compound, space group, system, theory, remark, result, experimental value
Ti4Mg2CN, No. 164, -2% uniaxial strain along [0001], WC, -, electronic density of states near the Fermi level (within about 0.2 eV) 0.712 states/eV per atom, -
SnPbLi2S2Se2, No. 3, P2 order with 44% unlike pairs, GGA-PBEsol, doubtful, m_e* 0.28 m_0, -
NaCaLaBr6, P3, -, GGA-PBEsol, -, heat of formation -2.08 eV atom⁻¹, -
Pd3MoSi5, No. 156, -, PET-OMat-S (machine-learned potential), -, volume per atom 16.4 Å³/atom, -
WRuCoAl, Pmmm, -, GGA-PBEsol, without LO-TO splitting, highest phonon wavenumber at q = 0 (without LO–TO splitting) 373 cm^-1, -
Pt5Ba6O15, No. 155, -, HSE, "doubtful: a missing or small moment may come from starting with too little spin, or none", calculated min. direct gap 1.167 eV, -
GaAuSe2, No. 72, -, r2SCAN+D3(BJ), doubtful, hole conductivity effective mass (directional harmonic mean) 0.288 m_0, -
Al2GaIn2N5, No. 119, -, B3LYP, -, calculated min. direct gap 2.542 eV, -
SiTe2, Pa-3, +0.8% uniaxial strain along [111], optB86b-vdW, -, electronic density of states near the Fermi level (within about 0.4 eV) 0.597 states/eV per atom, -
Rh3Ni2, R-3m, -, SevenNet-l3i5 (machine-learned potential), -, heat of formation 0.04 eV atom⁻¹, -
In2KTlO2, No. 8, -, LAK, doubtful: it includes the strain energy of another functional's geometry, heat of formation -1.15 eV atom⁻¹, -
trigonal YOF, -, -, DD-r2SCANH, -, calculated band-gap energy 7.99 eV, band gap = 7.2 eV (powder)
hexagonal delafossite CuScO2, -, +1.2% shear strain between [1-100] and [11-20], HSE, -, calculated min. direct gap 3.799 eV; energy relative to the unstrained structure 0.454 meV per atom; shear stress 0.938 GPa, "unstrained CuScO2 (3-layer polytype, R-3m): optical gap = 3.88 eV (powder, UV-vis absorption spectra)"
Ir2Co3Si5, No. 12, -, r²SCAN, -, electronic density of states near the Fermi level (within about 0.2 eV) 0.465 states/eV per atom, -
SnCdSSe, P2/m, -, HSE03, -, calculated band-gap energy 0.32 eV, -
GaCu2La, No. 194, -, SevenNet-0 (machine-learned potential), doubtful: it relaxed to a cell whose proportions differ from the given one's by over 8%, elastic stiffness constant C44 25.15 GPa; ν_H 0.384; aggregate compressional wave velocity V_P 3.786 km s⁻¹; transverse acoustic velocity v_T in polycrystalline form 1.643 km s⁻¹; elastic Debye temperature θ_D 206.2 K, -
Pb2InYO7, No. 74, on the lattice of YInRu2O7, HSEsol, -, calculated band-gap energy 2.19 eV, -
Sr2MgPBi, No. 123, -, AM05, -, volume per atom 32.4 Å³/atom, -
ScCsTe2, No. 40, -, r²SCAN, -, heat of formation -1.38 eV atom⁻¹, -
MgCdZn4O6, P3, -, r²SCAN, doubtful: it includes the strain energy of another functional's geometry, heat of formation -1.79 eV atom⁻¹, -
Ag2Pd3Sb, No. 65, -, GGA-PBEsol, doubtful: it relaxed to a cell whose proportions differ from the given one's by over 8%, bulk modulus 148 GPa, -
CuLaGe, No. 187, -, GGA-PBEsol, -, lowest zone-center optical phonon frequency (negative if imaginary) 101.8 cm^-1, -
CoTi4S8, No. 12, -, GGA-PBEsol, -, calculated band-gap energy 0.00 eV, -
C3H5NTe2, No. 2, at 1 GPa, HSE06+D3, -, calculated band-gap energy 2.66 eV, -